Simulation summary

L10 CoPt, +0.5% axial strain in the [001] direction
functional: HSE
calculated band-gap energy: 0.0 eV
expt.: unstrained CoPt (phase not stated): band gap = 0 eV (metallic, no gap)

In3TiSn2O6 (space group C2/m, No. 12)
functional: HSE
calculated band-gap energy: 0.0 eV

1T'-TaTe2 (space group C2/m, No. 12), at a pressure of 3 GPa
functional: BEEF-vdW
calculated band-gap energy: 0.0 eV
expt.: TaTe2 (C2/m) at ambient pressure: band gap = 0 eV (metallic, no gap)

LiSr2AgO4 (space group P4/mmm, No. 123)
functional: GW (G0W0 from LDA)
calculated band-gap energy: 2.4 eV

AgAu6In2 (space group C2/m, No. 12)
functional: r²SCAN
calculated band-gap energy: 0.0 eV

OsO2F4 (space group P61, No. 169), +1% biaxial strain parallel to (0001)
functional: HSE06+D3(BJ)
calculated band-gap energy: 3.9 eV

Mn2CoPtNi2 (space group P4mm, No. 99)
functional: LDA
calculated band-gap energy: 0.0 eV

Sr2CaHf3O9 (space group Pm)
functional: HSE
calculated band-gap energy: 5.9 eV

Si5GeN8 (space group Cc, No. 9)
functional: LDA
calculated band-gap energy: 4.4 eV

MgHg5S2Te4 (space group P3m1, No. 156), +2.4% biaxial (0001) strain at constant perpendicular cell length
functional: LDA
calculated band-gap energy: 0.0 eV

CoN (space group P-6m2)
functional: HSE
calculated band-gap energy: 0.0 eV

IrNi7 (space group Fm-3m, No. 225)
functional: optB88-vdW
calculated band-gap energy: 0.0 eV

Zr5NbC2As2 (space group Amm2), on the lattice of Ti5NbC2As2
functional: r²SCAN
calculated band-gap energy: 0.0 eV

Fe2Co5 (space group Immm)
functional: HSE
calculated band-gap energy: 0.0 eV

HfO (space group P-62m, No. 189), -3% axial strain in the [11-20] direction
functional: HSE12s+SOC
calculated band-gap energy: 0.5 eV

Ni3Cu5 (space group P4mm, No. 99)
functional: WC
calculated band-gap energy: 0.0 eV

V5Mo3 (space group P4/mmm)
functional: rSCAN
calculated band-gap energy: 0.0 eV

Nb5Ta (space group P-62m, No. 189)
functional: LAK
calculated band-gap energy: 0.0 eV

Mo2ReS4Se2 (space group P3m1, No. 156)
functional: rVV10
calculated band-gap energy: 0.0 eV

GeSe2 (space group P41212, No. 92)
functional: vdW-DF3-opt1
calculated band-gap energy: 0.7 eV
expt.: GeSe2 (amorphous): optical gap = 2.1 eV (298 K)

Mg2Cd8S6TeSe3 (space group Pm, No. 6), at a pressure of 6 GPa
functional: HSE
calculated band-gap energy: 1.9 eV

CuGaTe2 (space group Pm), -0.8% biaxial strain in the (001) plane
functional: HSE06+D3(BJ)
remark: doubtful
calculated band-gap energy: 0.4 eV
expt.: unstrained CuGaTe2 (I-42d): band gap = 1.2 eV

Ca3Sc3Sn2TaO14 (space group P321), at 6 GPa
functional: r²SCAN
calculated band-gap energy: 3.6 eV

RhSbS (space group Pmn21, No. 31)
functional: sX-LDA
calculated band-gap energy: 0.3 eV